Calculated properties

DFT (r2SCAN) run on Ru-Pt compound RuPt (P4/mmm), biaxial ε∥ = +0.8%, (001) plane finished: mean atomic volume = 14.5 Å3/atom
PET-MAD-S 1.6 (machine-learned potential) run on Zn4SO7 (F-43m) finished: mean atomic volume = 11.5 Å3/atom
MACE-MPA-0 (machine-learned potential) run on Sr-Hg-Tl-In compound Sr2Hg4TlIn (R-3m), -2.4% uniaxial deformation along [0001] finished: energy difference ΔE with respect to the unstrained lattice = 2.124 meV atom⁻¹, uniaxial stress (+ tensile, − compressive) = -1.054 GPa
rVV10 run on GeSb2Te4 (R3m) finished: energy per atom referenced to the I-4m2 structure = -116.9 meV atom⁻¹
rev-vdW-DF2 run on AsGaSe2Te (Cm) finished: formation energy = -0.22 eV per atom
DFT-PBEsol run on GaIn2PAs2 (P-4m2), +2% (001) biaxial strain, out-of-plane dimension fixed finished: energy difference ΔE with respect to the unstrained lattice = 7.989 meV atom⁻¹, ⟨σ∥⟩ (tension positive) = 2.507 GPa
DFT (LDA) run on Zr3CN (R-3) finished: electronic density of states near the Fermi level (within about 0.2 eV) = 0.723 states/eV per atom
rigid-ion Morse (force field) run on LiAlSn2O6 (R3), +2.4% biaxial strain in the (0001) plane, other dimensions held finished: energy difference ΔE with respect to the unstrained lattice = 15.48 meV atom⁻¹, ⟨σ∥⟩ (tension positive) = 9.311 GPa
DFT (LDA) run on BiSb3Te6 (Cm), biaxial ε∥ = +1%, (100) plane finished: calculated band-gap energy = 0.00 eV; vs lab value: unstrained BiSb3Te6 (alloy, R-3m): band gap = 0.17 eV (FTIR absorption edge)
DFT-PBE run on Al6GaBN8 (P-42m) (remark: doubtful) finished: hole effective mass mh* harmonically averaged over directions = 1.181 m0
DFT-PBEsol run on GaAlN2 (P3m1) finished: relative permittivity εr (electronic contribution, averaged over directions) = 5.234, directionally averaged long-wavelength refractive index = 2.288, birefringence (ne − no) = 0.039; vs lab value: Al0.5Ga0.5N (alloy, P63mc): electronic permittivity = 4.4 (film, in the basal plane, infrared ellipsometry)
PBE0 run on Sc2Se3 (scandium selenide) (Pnma) finished: calculated band-gap energy = 1.73 eV; vs lab value: Sc2Se3 (Fddd): band gap = 2.13 eV